DFT results

At the DFT-PBEsol level, Mg₄CsPAs₂ [P4/mmm] (4.5 GPa) (remark: without LO-TO splitting) shows a highest phonon wavenumber at q = 0 (without LO–TO splitting) of 339 cm^-1.

At the DFT-PBEsol level, Ru₄NbTi₃ [P4/mmm] (remark: without LO-TO splitting) shows a highest phonon wavenumber at q = 0 (without LO–TO splitting) of 357 cm^-1.

According to vdW-DF3-opt2, L12 ZrAl3 [Pm-3m] (remark: without LO-TO splitting) has a highest phonon wavenumber at q = 0 (without LO–TO splitting) of 323 cm^-1.

According to DFT-PBEsol, AlV₆Ge [Amm2] (remark: without LO-TO splitting) has a highest phonon wavenumber at q = 0 (without LO–TO splitting) of 413 cm^-1.

According to MACE-MPA-0 (machine-learned potential), TiWAl [Fmm2] (remark: without LO-TO splitting) has a highest phonon wavenumber at q = 0 (without LO–TO splitting) of 297 cm^-1.

According to rVV10, Nb₄Si₃GeTe₄ [I4̄2m] (remark: without LO-TO splitting) has a highest phonon wavenumber at q = 0 (without LO–TO splitting) of 391 cm^-1.

According to DFT-r2SCAN, NbTaZr₂Ge₂ [Immm] ((001) biaxial strain, ε = +1.5%) (remark: without LO-TO splitting) has a highest phonon wavenumber at q = 0 (without LO–TO splitting) of 257 cm^-1.

According to DFT-HSE06, Ge₂Si₃C₃ [P3m1] (+4.5% [112̄0]/[11̄00] shear strain) (remark: without LO-TO splitting) has a highest phonon wavenumber at q = 0 (without LO–TO splitting) of 832 cm^-1.

At the DFT-PBEsol level, PbF₃ [Fm3̄m] (remark: without LO-TO splitting) shows a highest phonon wavenumber at q = 0 (without LO–TO splitting) of 474 cm^-1.

At the MACE-MPA-0 (machine-learned potential) level, AuCs₃Br₂ [I4/mmm] (remark: without LO-TO splitting) shows a highest phonon wavenumber at q = 0 (without LO–TO splitting) of 76 cm^-1.

At the HSE06+D3 level, Al₂Mg₂S₂Se₃ [P3̄m1] (-4.5% axial strain in the [11̄00] direction) (remark: without LO-TO splitting) shows a highest phonon wavenumber at q = 0 (without LO–TO splitting) of 589 cm^-1.

According to DFT (LDA), ZnCd₃S₃Te [P3m1] (remark: without LO-TO splitting) has a highest phonon wavenumber at q = 0 (without LO–TO splitting) of 327 cm^-1.

At the MACE-MPA-0 (machine-learned potential) level, Co4Si [I4/m] (remark: without LO-TO splitting) shows a highest phonon wavenumber at q = 0 (without LO–TO splitting) of 268 cm^-1.

At the vdW-DF-C09 level, SnZnCuTi [Pmmm] (remark: without LO-TO splitting) shows a highest phonon wavenumber at q = 0 (without LO–TO splitting) of 290 cm^-1.

At the MACE-MPA-0 (machine-learned potential) level, RuWV₄ [P4/mmm] (remark: without LO-TO splitting) shows a highest phonon wavenumber at q = 0 (without LO–TO splitting) of 331 cm^-1.

At the DFT-r2SCAN level, Cs₃H₂F [Immm] (+1.5% biaxial strain in (001), no Poisson relaxation) (remark: without LO-TO splitting) shows a highest phonon wavenumber at q = 0 (without LO–TO splitting) of 597 cm^-1.

At the DFT-r2SCAN level, L21 InCo₂Fe (remark: without LO-TO splitting) shows a highest phonon wavenumber at q = 0 (without LO–TO splitting) of 241 cm^-1.

At the DFT-HSE06 level, RhW [Pmma] (+2.4% biaxial strain in (010), no Poisson relaxation) (remark: without LO-TO splitting) shows a highest phonon wavenumber at q = 0 (without LO–TO splitting) of 187 cm^-1.

According to B3LYP, PdKCsGe₂ [P6̄m2] ((101̄0) biaxial strain, ε = +2%) (remark: without LO-TO splitting) has a highest phonon wavenumber at q = 0 (without LO–TO splitting) of 357 cm^-1.

At the DFT-r2SCAN level, ZnPb₄TeSe₄ [I4/m] (remark: without LO-TO splitting) shows a highest phonon wavenumber at q = 0 (without LO–TO splitting) of 147 cm^-1.

According to DFT-PBEsol, iron monoxide [P4₂/mmc] (lattice fixed to that of CuO) (remark: without LO-TO splitting) has a highest phonon wavenumber at q = 0 (without LO–TO splitting) of 557 cm^-1. In the lab, unstrained FeO (rock salt, Fm-3m) shows a highest zone-centre phonon of 320 cm⁻¹ (inelastic neutron scattering).

According to DFT-r2SCAN, AlGa₃PAs₃ [P3m1] ((0001) biaxial strain, ε = -2%) (remark: without LO-TO splitting) has a highest phonon wavenumber at q = 0 (without LO–TO splitting) of 393 cm^-1.

According to DFT-r2SCAN, α-zinc pyrovanadate [C2/c] (-0.5% axial strain in the [001] direction) (remark: without LO-TO splitting) has a highest phonon wavenumber at q = 0 (without LO–TO splitting) of 980 cm^-1.

According to PET-OMat-S (machine-learned potential), HgZnBe₂Se₄ [I4̄] (remark: without LO-TO splitting) has a highest phonon wavenumber at q = 0 (without LO–TO splitting) of 490 cm^-1.

According to DFT-r2SCAN, wurtzite carborundum (remark: without LO-TO splitting) has a highest phonon wavenumber at q = 0 (without LO–TO splitting) of 847 cm^-1. In the lab, SiC (3C (zinc blende), F-43m) shows a highest zone-centre phonon of 797.5 cm⁻¹ (292 K, FTIR reflectance).

According to DFT-r2SCAN, D03 Fe₃Ge (+2.4% axial strain in the [111] direction) (remark: without LO-TO splitting) has a highest phonon wavenumber at q = 0 (without LO–TO splitting) of 285 cm^-1.

At the PET-OMat-S (machine-learned potential) level, Zn₃CaS₂Se₂ [Amm2] (remark: without LO-TO splitting) shows a highest phonon wavenumber at q = 0 (without LO–TO splitting) of 313 cm^-1.

At the DFT-HSE06 level, VBiO5 [C2/c] (on the lattice of VSbO5) (remark: without LO-TO splitting) shows a highest phonon wavenumber at q = 0 (without LO–TO splitting) of 965 cm^-1.

According to r2SCAN+rVV10, PbSb₂S₄ [R3̄m] (remark: without LO-TO splitting) has a highest phonon wavenumber at q = 0 (without LO–TO splitting) of 275 cm^-1.

At the PET-MAD-S 1.6 (machine-learned potential) level, tungsten(IV) oxide [Fm3̄m] ((001) biaxial strain, ε = +0.5%) (remark: without LO-TO splitting) shows a highest phonon wavenumber at q = 0 (without LO–TO splitting) of 527 cm^-1.

At the PET-MAD-S 1.6+D3(BJ) (machine-learned potential) level, PN₂F₅ [P1] (remark: without LO-TO splitting) shows a highest phonon wavenumber at q = 0 (without LO–TO splitting) of 2435 cm^-1.

According to DFT-PBEsol, GaNiMo [Imma] (remark: without LO-TO splitting) has a highest phonon wavenumber at q = 0 (without LO–TO splitting) of 412 cm^-1.